Calculated properties

FeNiB2 in #119 was studied in WC, where its total magnetic moment per atom equals 0.25 Bohr magnetons per atom.
hexagonal close-packed Zr was studied in DFT (PBE), where its unit cell dimension a equals 3.232 Å, its unit-cell edge length c equals 5.170 Å, its ρ equals 6.476 g/cm^3 and its average distance from each atom to its closest neighbor equals 3.188 Å. As measured, it has a = 3.23 Å (hexagonal) and a density of 6.506 g/cm³ (hexagonal, 293 K).
Within DFT (PBEsol), Cd2SSe in #123 (+1.6% uniaxial deformation along [001]) is found to have a unit cell dimension a of 3.889 Å, a unit-cell edge length c of 5.621 Å, a ρ of 6.560 g/cm^3, an average distance from each atom to its closest neighbor of 2.750 Å, a shortest center-to-vertex distance in the Se coordination polyhedron of 2.750 Å and a longest Se bond length in the first coordination shell of 2.811 Å.
Within DFT (PBEsol), Rb3CrCl6 in #139 is found to have a highest spin moment of any atom of 2.821 Bohr magnetons.
Within PBE+U, Pb2MnSb6O18 in #160 is found to have an average volume per atom of 13.2 Å³ per atom.
Pb2Hg2SeTe3 in #6 (in the Cd2Hg2SeTe3 lattice) was studied in DFT (PBEsol) (remark: doubtful), where its D(E) averaged from about 0.2 eV below to about 0.2 eV above EF equals 0.073 states/eV per atom.
Cd2SeTe in #164 was studied in DFT (PBE), where its average volume per atom equals 26.3 Å³ per atom.
Within MS2, AlB2N3 in #8 ((001)-plane biaxial strain: +2.4%, cell clamped out of plane) is found to have an electron effective mass m* of 1.50 mₑ.
Within MACE-MPA-0 (machine-learned potential), Th2GaH4 in #140 is found to have an average volume per atom of 13.4 Å³ per atom.
Within SevenNet-0+D3(BJ) (machine-learned potential), baddeleyite-type HfO2 is found to have a total energy relative to the CaF₂-type structure of -70.40 meV atom⁻¹.
Within DFT (PBEsol), TiIrPd2Si4 in #6 (under biaxial strain of +1% in the (001) plane) is found to have a D(E) averaged from about 0.2 eV below to about 0.2 eV above EF of 0.292 states/eV per atom, an energy difference ΔE with respect to the unstrained lattice of 2.298 meV atom⁻¹ and an average in-plane stress (tensile positive) of 2.600 GPa.
InAl7N8 in #6 was studied in DFT (PBEsol), where its mean distance between the indium site and the 4 closest atoms equals 2.108 Å.
2H-SiC in #186 (under biaxial strain of -1.2% in the (10-10) plane) was studied in GW (G0W0@PBE), where its calculated Eg^dir equals 4.940 eV. As measured, unstrained SiC (cubic, F-43m) has a smallest direct gap of 6.0 eV (300 K).
RbAsF6 in #148 was studied in PBE0, where its calculated Eg equals 8.08 eV.
Within PET-OMAD-S (machine-learned potential), WMoRu6 in #187 (-2.25% axial strain along [1-100] at fixed cross-section) is found to have an energy difference ΔE with respect to the unstrained lattice of 11.01 meV atom⁻¹ and a σ_uniaxial (tensile > 0) of -11.91 GPa.
SnGeS2 in #31 was studied in vdW-DF (remark: without LO-TO splitting), where its highest-frequency Γ mode without LO–TO splitting equals 294 cm⁻¹.
Within r2SCAN meta-GGA, LaScSi2O7 in C2 (+1.6% biaxial strain in the (010) plane) is found to have a unit cell dimension a of 7.053 Å, a lattice constant b of 8.661 Å, a unit-cell edge length c of 4.750 Å, a ρ of 4.095 g/cm^3, an average distance from each atom to its closest neighbor of 1.742 Å and a shortest center-to-vertex distance in the O coordination polyhedron of 1.620 Å.
SrNiOTe in #63 (pressure: 6 GPa) was studied in DFT (PBEsol), where its unit cell dimension a equals 4.277 Å, its lattice constant b equals 18.34 Å, its unit-cell edge length c equals 3.818 Å, its ρ equals 6.430 g/cm^3, its average distance from each atom to its closest neighbor equals 2.185 Å and its shortest center-to-vertex distance in the Sr coordination polyhedron equals 2.481 Å.
Within Stillinger-Weber (force field), CdZnSe2 in R3m (+1% biaxial strain in the (0001) plane) is found to have a lowest optical phonon frequency at Γ (imaginary shown as negative) of 72.73 cm⁻¹.
dhcp Al in P63/mmc (+1% biaxial strain in the (0001) plane) was studied in revPBE (remark: without LO-TO splitting), where its highest-frequency Γ mode without LO–TO splitting equals 318 cm⁻¹.
Within DFT (PBE), gamma-Si3N4 in Fd-3m (remark: doubtful: it includes the strain energy of another functional's geometry) is found to have an enthalpy of formation of -0.98 eV per atom. In the lab, it shows a formation enthalpy of -776 kJ/mol (powder, oxide melt drop solution calorimetry).
TaPtS4 in #10 was studied in PBE+D3(BJ), where its enthalpy of formation equals -0.66 eV per atom.
Within MACE-MPA-0 (machine-learned potential), Sc2MoN2O2 in #187 is found to have an average volume per atom of 12.6 Å³ per atom.
GeSi3 in #11 was studied in r2SCAN meta-GGA, where its average volume per atom equals 20.7 Å³ per atom.
Within r2SCAN meta-GGA, Mg6MnCoO8 in #123 is found to have a total magnetic moment per atom of 0.12 Bohr magnetons per atom.
Within DFT (PBEsol), Y5Sb3 in P63/mcm (+2% uniaxial strain along [1-100], other dimensions held) is found to have a D(E) averaged from about 0.4 eV below to about 0.4 eV above EF of 0.778 states/eV per atom, an energy difference ΔE with respect to the unstrained lattice of 4.390 meV atom⁻¹ and a σ_uniaxial (tensile > 0) of 2.602 GPa.
InGaAl2S6 in #164 was studied in DFT (PBEsol), where its enthalpy of formation equals -0.72 eV per atom.
Sr2HfTiO6 in #38 (under +1.5% shear between [001] and [100]) was studied in r2SCAN meta-GGA (remark: doubtful), where its hole effective mass (harmonic mean over directions) equals 1.355 mₑ.
Within MEAM (force field), Mn3Fe8Co in R32 (-2.25% uniaxial strain along [1-100], other dimensions held) is found to have an energy difference ΔE with respect to the unstrained lattice of 3.251 meV atom⁻¹ and a σ_uniaxial (tensile > 0) of -4.545 GPa.
LuIn2GaO6 in #146 was studied in DFT (PBE), where its electron effective mass m* equals 0.26 mₑ.
Within r2SCAN meta-GGA, SrGe6N8 in #44 is found to have an average volume per atom of 13.6 Å³ per atom.
Within PET-OMat-S (machine-learned potential), LiZn in #166 is found to have an E − E(Fd-3m) of 107.9 meV atom⁻¹.